Calculated properties

Q: What does PBEsol give for Rb2GeSe3 in C2/m, #12 (-2.4% uniaxial deformation along [001])?
A: The hole mass (harmonic mean over directions) is 1.381 m_e, the energy relative to the unstrained cell is 1.654 meV/atom and the uniaxial stress, positive in tension is -0.546 GPa.

Q: What does vdW-DF give for PbHfN2 in P4/nmm, #129 (fixed PbTiN2 cell)?
A: The calculated smallest direct gap is 0.878 eV.

Q: What does AM05 give for YInO3 in R32, #155?
A: The calculated band gap is 2.65 eV.
In experiments on YInO3 (P63cm), the band gap is 3.8 eV (powder, diffuse reflectance edge).

Q: What does PBE give for HfPtPd2Ge2 in P2/m (+2.4% shear strain between [100] and [010])?
A: The density of states within about 0.4 eV of the Fermi level is 0.557 states/eV per atom, the energy relative to the unstrained cell is 1.113 meV/atom and the shear stress is 0.897 GPa.

Task: estimate the PBE result for Ge3Si3N8 in Pm, #6 (-2% uniaxial deformation along [001]).
Answer: hole mass (harmonic mean over directions) 1.189 m_e

Task: estimate the rev-vdW-DF2 result for InB4P5 in R3m, #160 (remark: doubtful).
Answer: density of states within about 0.2 eV of the Fermi level 0.196 states/eV per atom

Q: What does PET-OMAD-S (machine-learned potential) give for Sn3Si5C4Ge4 in P3m1, #156 (at a pressure of 5 GPa)?
A: The volume is 16.6 Å³ per atom.

Task: estimate the HSE03 result for rutile-type VF2 (-1% isotropic strain within the (001) plane).
Answer: magnetic moment 1.00 μB per atom

Task: estimate the HSEsol result for a sheet of As4Se4BrClI2 (+2.25% uniaxial strain along a shortest lattice vector).
Answer: ionization energy 5.92 eV

Q: What does PET-OMat-S (machine-learned potential) give for PtAg3CuAl3 in P4mm, #99?
A: The elastic constant C11 is 107.0 GPa, the elastic constant C12 is 110.6 GPa, the elastic constant C13 is 90.97 GPa, the elastic constant C33 is 138.4 GPa and the elastic constant C44 is 48.06 GPa.

Task: estimate the PET-OMat-S (machine-learned potential) result for Hf2W2N5 in C2/m, #12.
Answer: volume 11.5 Å³ per atom

Task: estimate the PBE result for LaGaSc2O6 in R3, #146.
Answer: lattice constant a 5.478 Å, lattice constant c 14.23 Å, density 5.314 g/cm³, mean distance to the nearest neighbour 2.066 Å, shortest distance from Sc to its first shell of neighbours 2.061 Å and longest distance from Sc to its first shell of neighbours 2.187 Å

Task: estimate the PBE result for fcc Ir in Fm-3m.
Answer: bulk modulus 351 GPa
Experiment gives it a bulk modulus of 355 GPa (fcc).

Task: estimate the r2SCAN+rVV10 result for Sn5SSe5Te4 in P3m1 (on the lattice of Pt5SSe5Te4).
Answer: calculated band gap 0.00 eV

Task: estimate the HSE06@PBE result for a sheet of InSbSTe2 (remark: doubtful).
Answer: electron affinity 4.24 eV

Task: estimate the PET-OMat-S (machine-learned potential) result for Hg2ZnSeTe2 in Imm2, #44.
Answer: volume 32.2 Å³ per atom

Q: What does PBE give for Ta4WS8 in P-3m1, #164?
A: The calculated band gap is 0.00 eV.

Q: What does PET-OMat-S (machine-learned potential) give for ScPd5 in F-43m, #216?
A: The bulk modulus is 141 GPa.

Task: estimate the PBE result for brownmillerite Sr2In2O5 (+0.8% uniaxial deformation along [100]) (remark: doubtful).
Answer: hole mass (harmonic mean over directions) 0.781 m_e

Q: What does LDA give for HfZrO4 in P-4m2, #115 (+3.6% uniaxial deformation along [001])?
A: The calculated smallest direct gap is 4.340 eV.

Task: estimate the r2SCAN result for K2TeOF4 in Cmcm, #63.
Answer: lattice constant a 6.247 Å, lattice constant b 13.40 Å, lattice constant c 6.624 Å, density 3.568 g/cm³, mean distance to the nearest neighbour 2.169 Å and shortest distance from F to its first shell of neighbours 2.072 Å
Experimentally, K2TeOF4 (Cmcm) has a = 6.3, b = 13.989, c = 6.517 Å (diffraction, on the paper's own axes).

Task: estimate the r2SCAN result for Al2NP in P3m1, #156 (remark: without LO-TO splitting).
Answer: highest zone-center phonon 664 cm⁻¹

Q: What does PBE+D3(BJ) give for BiSbSeTe2 in R3m (at 3 GPa)?
A: The change in volume is -5.932 %.

Task: estimate the PET-OMat-S (machine-learned potential) result for TiNbAl6 in C2/m, #12.
Answer: shear modulus (Hill average) 85.60 GPa, Young's modulus (Hill average) 205.6 GPa, Poisson's ratio (Hill average) 0.201, longitudinal speed of sound in a polycrystal 7.621 km/s, transverse speed of sound in a polycrystal 4.661 km/s and elastic Debye temperature 608.8 K